Simulation summary

Q: What does r²SCAN give for YScCu$_2$O$_2$Te$_2$ (P4mm, No. 99)?
A: The static dielectric constant ε$_0$ is 27.7.

Q: What does GGA-PBEsol give for Be$_2$Cd$_3$STe$_4$ (Imm2, No. 44) (remark: doubtful)?
A: The static dielectric constant ε$_0$ is 11.3.

Q: What does r²SCAN give for Na$_2$ThP$_2$ (P-3m1, No. 164) (+3% [0001] uniaxial strain)?
A: The static dielectric constant ε$_0$ is 20.8.

Q: What does GGA-PBEsol give for RbScGeBr$_2$Cl$_4$ (C2, No. 5)?
A: The static dielectric constant ε$_0$ is 10.7.

Task: estimate the GGA-PBEsol result for Ag2CdZn3AlGaS8 (P1).
Answer: static dielectric constant ε$_0$ 9.1

Task: estimate the r²SCAN result for Be3Zn3TeSe5 (Cm).
Answer: static dielectric constant ε$_0$ 9.0

Q: What does GGA-PBEsol give for Zn$_3$SnS$_4$ (I-42m, No. 121)?
A: The static dielectric constant ε$_0$ is 12.8.

Q: What does GGA-PBEsol give for BaSr$_2$CaTe$_4$ (Cmmm, No. 65)?
A: The static dielectric constant ε$_0$ is 12.2.

Q: What does r²SCAN give for KTe (Pbam, No. 55) ((001)-plane biaxial strain: -0.8%) (remark: doubtful)?
A: The static dielectric constant ε$_0$ is 11.7.

Q: What does GGA-PBEsol give for HfZr$_2$SiC$_4$ (P3m1, No. 156) (remark: doubtful)?
A: The static dielectric constant ε$_0$ is 22.1.

Q: What does r²SCAN give for TiGeO4 (I-4m2) (remark: doubtful: two programs disagree under PBEsol)?
A: The static dielectric constant ε$_0$ is 16.4.

Q: What does GAM give for Zn$_4$SSe$_2$Te (P-4m2, No. 115) (remark: doubtful)?
A: The static dielectric constant ε$_0$ is 12.1.

Q: What does GGA-PBEsol give for IrSiS (P2$_1$/c, No. 14)?
A: The static dielectric constant ε$_0$ is 18.9.

Q: What does GGA-PBEsol give for thortveitite (Sc$_2$Si$_2$O$_7$) (C2/m, No. 12) (ε$_{biax}$ = +2.4% in the (001) plane, all other strains zero)?
A: The static dielectric constant ε$_0$ is 11.8.

Task: estimate the GGA-PBEsol result for MgZn2Te3 (Cmc21).
Answer: static dielectric constant ε$_0$ 10.0

Task: estimate the GGA-PBEsol result for Cs$_2$CdO$_2$ (I4/mmm, No. 139).
Answer: static dielectric constant ε$_0$ 9.4

Task: estimate the r²SCAN+D3(BJ) result for CdSnO$_3$ (R3c, No. 161).
Answer: static dielectric constant ε$_0$ 15.5

Task: estimate the r²SCAN+D3(BJ)-ATM result for Sr2AlNbO6 (Fm-3m) (+0.8% uniaxial strain along [110]).
Answer: static dielectric constant ε$_0$ 25.5
In the lab, unstrained Sr2AlNbO6 (Fm-3m) shows a static permittivity of 18.7 (polycrystal, 90 K, capacitance bridge).

Q: What does GGA-PBEsol give for Sr$_2$PBr (I4$_1$/amd, No. 141) (remark: doubtful)?
A: The static dielectric constant ε$_0$ is 13.4.

Task: estimate the r²SCAN result for SrYAgS$_3$ (Cmcm, No. 63).
Answer: static dielectric constant ε$_0$ 17.6

Q: What does r²SCAN give for K4BrCl3 (Imm2)?
A: The static dielectric constant ε$_0$ is 3.7.

Task: estimate the GGA-PBEsol result for Ba2SiGeO6 (P21).
Answer: static dielectric constant ε$_0$ 14.1

Task: estimate the r²SCAN result for NaLiLaScTe$_4$ (P2/m, No. 10) (remark: doubtful).
Answer: static dielectric constant ε$_0$ 18.6

Q: What does GGA-PBEsol give for LiAgAl$_2$Te$_2$Se$_2$ (C2, No. 5)?
A: The static dielectric constant ε$_0$ is 9.2.